Simulation summary

VCr2Pt8 in Immm, (001) facet, 17.3 Å thick film; r2SCAN+rVV10; magnetization M: 0.59 μ_B/atom
rhombohedral KNbO3 in R3m, Cs substituting for K, 1/9 substitution; r²SCAN (remark: doubtful: it includes the strain energy of another functional's geometry); energy of substitution: 1.43 eV
SrLaAgSe3 in C2/m; HSE; calculated largest spacing between adjacent energy levels near the Fermi level: 1.737 eV; calculated energy gap between occupied and unoccupied states: 1.737 eV
InGa4N5 in Imm2, neutral vacancy on the Ga sublattice (site 2 of 2), 30 atoms per supercell; RS-DDH (remark: doubtful); calculated largest spacing between adjacent energy levels near the Fermi level: 0.953 eV [expt.: InGa4N5 (alloy, P63mc): band gap 2.58 eV (film, 51 nm, band-edge photoluminescence peak)]
Ti3NbCo8 in Cm, Ta substituting for Ti (next to 12 Co and 4 Ti), 1/9 substitution; GGA-PBEsol (remark: doubtful: it relaxed to a cell whose proportions differ from the given one's by over 8%); average DOS within approximately ±0.4 eV of the Fermi level: 1.339 states/eV per atom
YIr2Si2 in P4/nmm; GGA-PBEsol; average DOS within approximately ±0.4 eV of the Fermi level: 0.473 states/eV per atom
SrY4In5 in P4/mmm; r²SCAN; mean atomic volume: 27.7 Å³ per atom
SrPd2GaSi in P4/nmm, Sb substituting for Si, 1/8 substitution; rev-vdW-DF2 (remark: doubtful: it includes the strain energy of another functional's geometry); energy of substitution: 0.20 eV
CdZn2SSe2 in I-4m2, (100) facet, 4.0 Å thick film; HSE; EA: 3.15 eV
CsRu2P2 in I4/mmm; r²SCAN; mean atomic volume: 22.9 Å³ per atom
Zr2Ti2CrN5 in I4mm, neutral vacancy on the Ti sublattice (site 1 of 2), 50 atoms per supercell; HSE12s (remark: not the ground state; doubtful); total spin magnetic moment of the cell: 13.26 μ_B
MgHgI2 in P63/mmc, neutral I vacancy, 32-atom cell; LDA (remark: doubtful: the moment doesn't fit the electron count, so bands are partly filled on this k-mesh); total spin magnetic moment of the cell: 0.556 μ_B; largest single-site spin moment (m_max): 0.018 μ_B
AuGa, (10-10) thin film, ≈10 Å thick, Ga → In substitution at the outermost Ga sites; GGA-PBEsol; work function: 4.13 eV
La2ScInO6 in P2_1/c, Pb substituting for In, 1/4 substitution; GW (G₀W₀@HSE06); calculated energy gap between occupied and unoccupied states: 1.611 eV
Ba2Pd4ZnIn3 in C222, neutral vacancy on the Pd sublattice (site 2 of 3), 30-atom supercell, referenced to the pure elements; GGA-PBEsol; formation energy: 0.91 eV
Rb2CuVS4 in Fddd; PBEsol+DMFT; maximum long-time d-shell magnetic moment in the paramagnetic phase: 0.000 μ_B; largest instantaneous d-shell magnetic moment: 1.657 μ_B
Pd20Te7 in R-3, B substituting for Te (12-fold site), 1 in 7; mBEEF; average DOS within approximately ±0.4 eV of the Fermi level: 0.459 states/eV per atom
Sc2GeSe4 in I4_1/amd, Pb substituting for Ge, 1/4 substitution; r²SCAN; a: 8.054 angstrom; c-axis lattice parameter: 11.42 angstrom; mean distance between the dopant and its 4 nearest neighbours: 2.823 angstrom; relative change in volume per atom: 2.521 %
TiVO4 in Pca21, Sb substituting for V, 1 in 8; optPBE-vdW; total spin magnetic moment of the cell: 8 μ_B; largest single-site spin moment (m_max): 1.546 μ_B
EuHfS3 in Pnma, (100) facet, 14.1 Å thick film; PET-OMat-S (machine-learned potential); surface energy σ: 0.57 J m⁻²
Ti2CoCu in P4mm; r²SCAN; ΔE_f: -0.12 eV per atom
Sr3Ag3Zn8 in C2/m; GGA-PBEsol; average DOS within approximately ±0.4 eV of the Fermi level: 0.462 states/eV per atom
Sr2InAu3Ge4 in P-4m2; GGA-PBEsol; mean atomic volume: 21.7 Å³ per atom
PtCu3 in R-3m, (11-20) facet, 5.3 Å thick film; r²SCAN (remark: doubtful: the k-mesh, or the interpolation on it, may be too coarse); average DOS within approximately ±0.2 eV of the Fermi level: 0.339 states/eV per atom
CoCu4Al2 in R-3m, Fe substituting for Cu (next to 12 Cu), 25% Fe-doped; AM05; average DOS within approximately ±0.4 eV of the Fermi level: 0.712 states/eV per atom; spin polarization near E_F: -35.78 %; total spin magnetic moment of the cell: 3.374 μ_B; largest single-site spin moment (m_max): 2.617 μ_B
Ir2Si in Pnma, (001) facet, 7.6 Å thick film; r2SCAN+SOC; average DOS within approximately ±0.2 eV of the Fermi level: 0.601 states/eV per atom
LaRhAl5 in P4/mmm, neutral La-on-Rh antisite, 28-atom cell; r²SCAN; maximum host-atom displacement: 2.346 angstrom
chalcopyrite CuAlS2, Zr substituting for Al, 1/10 substitution; PBEsol+SOC; total spin magnetic moment of the cell: 0.997 μ_B; largest single-site spin moment (m_max): 0.575 μ_B; magnitude of the largest atomic orbital magnetic moment: 0.062 μ_B
GaAlAsSb in P1, neutral As-on-Al antisite (site 1 of 3), 36-atom cell; evGW@r2SCAN (remark: doubtful: the step to a band edge, which was taken from another method's bands, may not hold here); calculated largest spacing between adjacent energy levels near the Fermi level: 0.562 eV; calculated energy gap between occupied and unoccupied states: 0.562 eV
MgCu2Zn10 in P-1, neutral vacancy on the Zn sublattice (14-fold site), 26 atoms per supercell; GGA-PBEsol; average DOS within approximately ±0.4 eV of the Fermi level: 0.283 states/eV per atom
AgCuF3 in Pnma, (001) facet, 11.0 Å thick film; GGA-PBEsol; work function: 6.36 eV
SnSiGe2 in Pmc2_1; TASK; calculated band-gap energy: 0.45 eV